First-principles data

formula, space group, case, functional, remark, result, measured
AlRu3Mo2, Cmmm, -, GGA-PBEsol, -, average volume per atom 14.0 Å³/atom, -
CaRbCsCl4, I4mm, -, GGA-PBEsol, -, incompressibility 20 GPa, -
HfSnSi2O7, C2, -, r²SCAN, -, mean distance between the hafnium site and the 6 closest atoms 2.095 Å, -
BiYNa2O4, P2/m, -, HSE, -, calculated VBM–CBM gap 3.11 eV, -
Zn3Ga4Ba, P4/mmm, -, GGA-PBEsol, -, "near-Fermi-level density of states (DOS, window half-width ≈ 0.2 eV) 0.401 states/eV per atom; Voigt–Reuss–Hill shear modulus 28.27 GPa; Hill-averaged Young's modulus 73.18 GPa; elastic constant C11 86.90 GPa; elastic constant C12 45.17 GPa; elastic constant C13 39.68 GPa", -
Ga2SSe2, Cc, -, PET-OMAD-S+D3(BJ) (machine-learned potential), -, E_f -0.61 eV per atom, -
ZrTiSnS6, P3m1, -2% uniaxial strain along [11-20], rVV10, -, strain energy 3.430 meV per atom; uniaxial stress (tension positive) -2.529 GPa, -
AuPO4, C2/c, -, r²SCAN+D3(BJ)-ATM, -, average volume per atom 13.8 Å³/atom, -
γ-MoC, P-6m2, +2% biaxial strain in the (10-10) plane, PBEsol+DMFT, -, largest long-lived d-shell local moment in the paramagnetic state 0.028 Bohr magnetons; instantaneous d-shell moment (maximum over sites) 1.708 Bohr magnetons; quasiparticle mass enhancement 1.063, -
PbSr3S4, Pm-3m, -, GGA-PBEsol, -, crystal density 4.704 g/cm³; average distance from each atom to its closest neighbor 2.978 Å; unit cell dimension a 5.955 Å; average distance from Pb to its 6 nearest neighbors 2.978 Å; average distance from Sr to its 6 nearest neighbors 2.978 Å, -
Nb2MoAu, Fm-3m, -, MACE-MPA-0 (machine-learned potential), without LO-TO splitting, maximum zone-center phonon frequency (no LO-TO splitting) 145 cm-1, -
Al6NbTi, P4/mmm, -, SevenNet-0 (machine-learned potential), -, minimum optical phonon frequency ω_min at the Γ point (imaginary modes negative) 88.93 cm-1, -
GaIr3, P4/mmm, -, SevenNet-l3i5 (machine-learned potential), -, average volume per atom 14.6 Å³/atom, -
CsCl-type InRh, -, -, LDA, -, average volume per atom 15.8 Å³/atom, volume 16.32 Å³/atom (diffraction)
BaNiZnH6, P-6m2, -, HSE, -, calculated VBM–CBM gap 0.00 eV, -
ThLiNS, R-3m, at the lattice parameters of LiThNSe, HSEsol+SOC, -, calculated lowest direct band-gap energy E_dir 2.821 eV, -